Simulation summary

compound; symmetry; case; functional; calculated E_g [eV]; experiment
TaTiAl₂; P4/mmm; 2 + 2 superlattice; DFT-PBE; 0.00; -
3C-silicon carbide; F4̄3m; at 5 GPa; HSE06@PBE; 2.27; SiC (beta, F-43m) at ambient pressure: band gap = 2.4 eV
orthorhombic osmium diboride; -; +2.4% biaxial strain in the (010) plane, other dimensions held; DFT-r2SCAN; 0.00; unstrained OsB2 (Pmmn): band gap = 0 eV (a metal, no gap)
body-centered cubic tantalum metal; -; at 4.5 GPa; DFT-PBE; 0.00; Ta (Im-3m) at ambient pressure: band gap = 0 eV (a metal, no gap)